Simulation summary

SevenNet-0 (machine-learned potential) predicts that orthorhombic TiW2C2 (space group Immm, orthorhombic) has a shear modulus (Hill average) of 97.00 GPa, a Young's modulus (Hill average) of 258.3 GPa, a Poisson's ratio (Hill average) of 0.331, a longitudinal speed of sound in a polycrystal of 5.598 km/s, a transverse speed of sound in a polycrystal of 2.811 km/s and an elastic Debye temperature of 411.2 K.

r2SCAN predicts that orthorhombic perovskite MgTiO3 (space group Pnma, orthorhombic) has a volume of 9.8 Å³/atom. Experimentally, MgTiO3 (R-3) has a volume of 10.26 Å³/atom (diffraction).

r2SCAN gives RbBaSb (space group P4/nmm) a lowest optical phonon at the zone centre (negative if imaginary) of 43.31 cm⁻¹, a mean lattice thermal conductivity at 300 K of 1.331 W/(m K), a lattice thermal conductivity across the c axis at 300 K of 1.481 W/(m K), a lattice thermal conductivity along the c axis at 300 K of 1.032 W/(m K) and a mean lattice thermal conductivity at 300 K with a single isotope of each element of 1.335 W/(m K).

r²SCAN+D3(BJ)-ATM predicts that tetragonal TiW5Si4 (space group P4/mmm, tetragonal) has a density of states within about 0.2 eV of the Fermi level of 0.725 states/eV per atom.

r²SCAN+D3(BJ) gives trigonal Zr3S5Te (space group P3m1, trigonal) (-1.5% uniaxial deformation along [11-20]) a lowest optical phonon at the zone centre (negative if imaginary) of 21.99 cm⁻¹.

HISS gives rhombohedral ScYO2 (space group R-3m, rhombohedral) a calculated band gap of 0.00 eV.

SevenNet-l3i5+D3(BJ) (machine-learned potential) predicts that In2AlP2As (space group Cm) has a volume of 24.6 Å³/atom.

r2SCAN gives rhombohedral PtNi3 (space group R-3m, rhombohedral) a lattice constant a of 2.613 Å, a lattice constant c of 24.66 Å, a density of 12.68 g/cm³ and a mean distance to the nearest neighbour of 2.495 Å.

WC gives Hf2CSn MAX phase a density of states within about 0.2 eV of the Fermi level of 0.380 states/eV per atom.

r2SCAN gives orthorhombic Al2ZrO5 (space group Cmcm, orthorhombic) (under biaxial strain of +0.5% in the (001) plane) a volume of 11.2 Å³/atom.

HSE06 predicts that monoclinic Cd2HgSeTe2 (space group Cm, monoclinic) has a calculated smallest direct gap of 0.865 eV.

PBEsol predicts that hexagonal Sc6CuP2 (space group P-62m, hexagonal) has a magnetic moment of 0.10 μB/atom.

PBEsol predicts that monoclinic In2Ga3As4Sb (space group Cm, monoclinic) has a lowest optical phonon at the zone centre (negative if imaginary) of 46.78 cm⁻¹.

MACE-MPA-0 (machine-learned potential) predicts that Ca4MgZnO6 (space group C2/m) has a bulk modulus of 118 GPa.

r²SCAN+SOC predicts that tetragonal TaIr2Ni (space group P4/mmm, tetragonal) has a density of states within about 0.2 eV of the Fermi level of 0.786 states/eV per atom.

DD-RSH-CAM gives rhombohedral MgGa2As2O7 (space group R32, rhombohedral) a calculated smallest direct gap of 6.896 eV.